Computed values

IrTiGe (space group Pnma, No. 62) | linear response in PBEsol | electron-phonon coupling λ: 0.80 [measured: electron–phonon coupling constant = 0.48 (polycrystal, by McMillan's formula, McMillan formula from Tc and Debye temperature)]
CdNi₂Er₂ (space group P4/mbm, No. 127) | linear response in r2SCAN | electron-phonon coupling λ: 0.51
Ag3Al5 (space group R3m), spin-orbit: if heavy | linear response in r2SCAN | electron-phonon coupling λ: 0.34
Au₇Pd₃Li₂ (space group Fmmm, No. 69) | linear response in r2SCAN | electron-phonon coupling λ: 0.16
pyrite-type palladium diantimonide | linear response in r2SCAN | electron-phonon coupling λ: 0.29
Sn₂Ti (space group Fddd, No. 70) | linear response in PBEsol | electron-phonon coupling λ: 0.55
Ga₆PdBa (space group P4/mmm, No. 123) | linear response in r2SCAN | electron-phonon coupling λ: 0.48
Zr₂Ge (space group I4/mcm, No. 140) | linear response in r2SCAN | electron-phonon coupling λ: 0.25